Computed values

Q: What does HSE06 give for S substituting for O in a sheet of LaOAt (1 in 8)?
A: The ionization energy is 6.49 eV.

Task: estimate the HSE06 result for orthorhombic CsRbKCdF₅ (space group Imm2).
Answer: calculated band gap 6.35 eV

Task: estimate the AM05 result for a neutral Ge vacancy (next to 6 Fe and 3 Mn) in MnFeGe (space group P-62m) (27-atom cell).
Answer: density of states within about 0.4 eV of the Fermi level 0.898 states/eV per atom, spin polarisation near the Fermi level -17.33 %, net spin moment of the cell 42.92 μB and largest spin moment on one atom 2.873 μB

Task: estimate the SCAN+rVV10 result for a selenium-for-arsenic substitution (Se_As) (site 3 of 3) in trigonal Al₆P₂As₃Sb (space group P3m1) (1 in 12) (remark: doubtful).
Answer: calculated widest gap near the Fermi level 0.380 eV

Q: What does r2SCAN give for trigonal PdPtSb₂ (101̄0) (space group P3̄m1) (10.7 Å film)?
A: The work function is 4.65 eV.

Q: What does SG4 give for the (110) surface of Ca5AuZn4 (space group P4/mmm) (5.1 Å film)?
A: The density of states within about 0.2 eV of the Fermi level is 0.639 states/eV per atom.

Q: What does MACE-MPA-0 (machine-learned potential) give for orthorhombic Ru₂Co₂NiRh (space group Pmm2)?
A: The volume is 12.7 Å³ per atom.

Q: What does WC give for CuTaVO6 (space group P1) (remark: not the ground state; doubtful: it includes the strain energy of another functional's geometry)?
A: The energy of mixing from CuV2O6 and CuTa2O6 in the P-1 structure is 3.943 meV/atom.

Task: estimate the PBEsol result for Hg2WO4 (space group C2/c).
Answer: lattice constant a 8.732 Å, lattice constant b 11.53 Å and lattice constant c 4.929 Å
Experimentally, it has a = 8.73, b = 11.476, c = 4.932 Å (diffraction cell quoted from ICSD 90085, on the paper's own axes).

Task: estimate the HSE06 result for rhombohedral Li₂CaAg₂As₂ (101̄1) (space group R3̄m) (11.2 Å film).
Answer: electron affinity 3.09 eV

Q: What does TASK give for tetragonal Ta₂AuAl (110) (space group P4mm) (10.1 Å film)?
A: The density of states within about 0.2 eV of the Fermi level is 0.483 states/eV per atom.

Task: estimate the r2SCAN+D3(BJ) result for a neutral palladium vacancy (V_Pd) in orthorhombic Rb₂PdSSe (space group Imm2) (35-atom cell) (remark: doubtful: the run may have ended in a false, metastable or unconverged electronic or spin state).
Answer: net spin moment of the cell 2 μB

Q: What does OFR2 give for Hg substituting for Al (site 1 of 3) in Pt2NiAl3 (space group P-4m2) (1 in 12)?
A: The density of states within about 0.4 eV of the Fermi level is 0.518 states/eV per atom.

Task: estimate the PBE0 result for a neutral oxygen vacancy (Vac_O) (3-fold site) in monoclinic ZrVO₄ (space group P2/c) (24-atom cell).
Answer: calculated gap between filled and empty levels 2.886 eV, net spin moment of the cell 6 μB and largest spin moment on one atom 1.615 μB

Task: estimate the PBEsol result for Rh substituting for Co (8-fold site) in Co3Ga2Ge2 (space group Immm) (16.7% Rh).
Answer: density of states within about 0.4 eV of the Fermi level 0.541 states/eV per atom, spin polarisation near the Fermi level 0.26 %, net spin moment of the cell 1.34 μB and largest spin moment on one atom 0.378 μB

Task: estimate the HSEsol result for As substituting for Ge (site 1 of 5) in SnSi6C2Ge5 (space group P1) (1 in 10).
Answer: density of states within about 0.4 eV of the Fermi level 0.107 states/eV per atom

Task: estimate the rev-vdW-DF2 result for rhombohedral Au₅Sn (space group R32).
Answer: density of states within about 0.4 eV of the Fermi level 0.283 states/eV per atom

Q: What does LDA give for InGaAl3Sb5 (space group Imm2)?
A: The electron effective mass is 0.05 electron masses.

Task: estimate the r2SCAN result for the (010) surface of Hf4CN (space group Cmmm) (7.5 Å film).
Answer: density of states within about 0.2 eV of the Fermi level 0.720 states/eV per atom

Task: estimate the rev-vdW-DF2 result for a 2D form of monoclinic IrPt₂S₆ (space group C2/m) (1 layer).
Answer: cleavage energy 0.48 J/m²

Task: estimate the r2SCAN result for cubic Be₆CdHgS₈ (space group F4̄3m).
Answer: formation energy -0.94 eV per atom

Task: estimate the HSE06 result for rhombohedral NaLuPo₂ (112̄0) (space group R3̄m) (8.8 Å film).
Answer: surface energy 0.44 J/m²

Task: estimate the PET-OMAD-S (machine-learned potential) result for orthorhombic HfPdSi₂ (space group Pmc2₁).
Answer: formation energy -0.55 eV per atom

Task: estimate the HSE06 result for a nickel-for-palladium substitution (Ni_Pd) (site 1 of 2) in tetragonal La₈PtPd₅ (space group I4̄) (1 in 10).
Answer: density of states within about 0.4 eV of the Fermi level 0.794 states/eV per atom

Task: estimate the PET-MAD-S 1.6 (machine-learned potential) result for tetragonal CaTaIr (space group P4/nmm).
Answer: elastic constant C44 23.20 GPa, Poisson's ratio (Hill average) 0.318, longitudinal speed of sound in a polycrystal 3.638 km/s, transverse speed of sound in a polycrystal 1.878 km/s and elastic Debye temperature 218.2 K

Task: estimate the r2SCAN+rVV10 result for a neutral rhenium interstitial (Reᵢ) in orthorhombic Mo₃ReS₄Se₄ (space group Imm2) (24-atom cell) (remark: doubtful: the cells may differ in a second way, such as a distortion that only some of them made, so their differences needn't come from the stated change).
Answer: largest shift of a host atom 1.132 Å

Q: What does r2SCAN give for trigonal TaWCo₄ (space group P3̄m1) (remark: doubtful: it includes the strain energy of another functional's geometry)?
A: The formation energy is 0.06 eV per atom.

Q: What does r2SCAN give for monoclinic W₄Ir₄MnCo₇ (space group Pm) (middle pair)?
A: The density of states within about 0.4 eV of the Fermi level is 0.601 states/eV per atom, the spin polarisation near the Fermi level is -3.66 %, the net spin moment of the cell is 18.3 μB, the largest spin moment on one atom is 3.223 μB and the interaction energy of the pair (negative for attraction) is 0.104 eV.

Task: estimate the PET-OMat-S (machine-learned potential) result for monoclinic Sc₃Te₂S₂ (space group C2/m).
Answer: lowest optical phonon at the zone centre (negative if imaginary) 65.79 cm⁻¹

Task: estimate the r2SCAN result for the (100) surface of KRh2As2 (space group I4/mmm) (7.9 Å film).
Answer: work function 4.16 eV

Q: What does PBEsol give for monoclinic Ba₂In₂Bi₂P (010) (space group C2/m) (8.6 Å film)?
A: The density of states within about 0.2 eV of the Fermi level is 0.147 states/eV per atom.

Q: What does HSE06 give for a neutral vanadium vacancy (Vac_V) (site 2 of 3) in tetragonal V₆WMo (space group P4/mmm) (32-atom cell, from the pure elements) (remark: doubtful: it includes the strain energy of another functional's geometry)?
A: The formation energy is 3.04 eV.